First-principles data

Task: estimate the PBEsol result for LuNaTe₂ [R-3m, rhombohedral].
Answer: static dielectric constant ε_0 15.6

Task: estimate the PBEsol result for Ni₅Ti [Cmmm, orthorhombic].
Answer: density of states N(E) averaged over approximately E_F ± 0.2 eV 1.048 states/eV per atom, G_H 94.55 GPa, Hill-averaged Young's modulus 248.1 GPa, isotropic Poisson ratio (VRH) 0.312, longitudinal wave velocity of the polycrystalline aggregate 6.340 km s⁻¹ and transverse elastic wave velocity in the polycrystal 3.313 km s⁻¹

Q: What does PBEsol+DMFT give for In₃Co₄Ge [P4/mmm, tetragonal] (P = 10 GPa)?
A: The largest paramagnetic-state d-shell local moment at long times is 0.250 Bohr magnetons, the largest instantaneous d-shell magnetic moment is 1.358 Bohr magnetons and the QP mass enhancement is 1.512.

Q: What does MS-PBEl give for Pt₂La₃N₃P₂ [I4/mmm, tetragonal] (using the La₃Ni₂N₃P₂ cell parameters)?
A: The calculated band gap is 0.00 eV.

Q: What does SevenNet-l3i5 (machine-learned potential) give for Mn2Zr2CSi2 [I4/mmm]?
A: The bulk elastic modulus is 141 GPa.

Q: What does r2SCAN give for FeV₇ [I4/mmm, tetragonal]?
A: The density of states N(E) averaged over approximately E_F ± 0.2 eV is 1.074 states/eV per atom.

Q: What does HSEsol give for Lu₂S₃ [Pnma, orthorhombic] (using the Bi₂S₃ cell parameters)?
A: The calculated band gap is 2.58 eV.
Experimentally, unstrained Lu2S3 (R-3c) has a band gap of 3.2 eV.

Task: estimate the r2SCAN result for davemaoite (CaSiO₃) [Pm-3m, cubic] ((001) in-plane biaxial strain of -0.75%).
Answer: conduction-band effective mass 0.39 mₑ

Task: estimate the HSE12s result for Co₂Rh₂Mo₃Ta [Fmm2, orthorhombic].
Answer: average volume per atom 13.7 A^3/atom

Q: What does HSE06+BSE give for MgSr₂O₂I₂ [C2/m, monoclinic] ((001) in-plane biaxial strain of +2%)?
A: The BSE refractive index at 589 nm is 2.176.

Task: estimate the r2SCAN result for AgC₂N₃ [Pnma, orthorhombic] (P = 2 GPa).
Answer: average volume per atom 13.2 A^3/atom
In the lab, AgC2N3 (Pnma) at ambient pressure shows a volume of 14.53 Å³/atom (diffraction).

Q: What does AM05 give for Ru₃TaO₈ [R-3, rhombohedral]?
A: The density of states N(E) averaged over approximately E_F ± 0.4 eV is 0.707 states/eV per atom.

Task: estimate the HSE03 result for Pd3Mn7 [C2/m] (on the lattice of Pd3Ni7).
Answer: density of states N(E) averaged over approximately E_F ± 0.2 eV 0.414 states/eV per atom, spin polarization around the Fermi energy -48.84 % and maximum atom-resolved spin moment 3.929 Bohr magnetons

Q: What does MVS give for SnInCu [F-43m, cubic] (uniaxially strained by +1% along [100])?
A: The density of states N(E) averaged over approximately E_F ± 0.2 eV is 0.324 states/eV per atom and the avg. Fermi velocity v_F is 11.53 10⁵ m/s.

Q: What does PBEsol give for Al₂Ir [Fm-3m, cubic] (uniaxially strained by +2% along [111])?
A: The density of states N(E) averaged over approximately E_F ± 0.2 eV is 0.423 states/eV per atom, the avg. Fermi velocity v_F is 8.370 10⁵ m/s, the strain energy per atom is 2.628 meV atom⁻¹ and the uniaxial stress (tension positive) is 2.601 GPa.

Task: estimate the SevenNet-0 (machine-learned potential) result for TaMo7 [P4/mmm] (-2.4% uniaxial strain along [110]).
Answer: average volume per atom 16.1 A^3/atom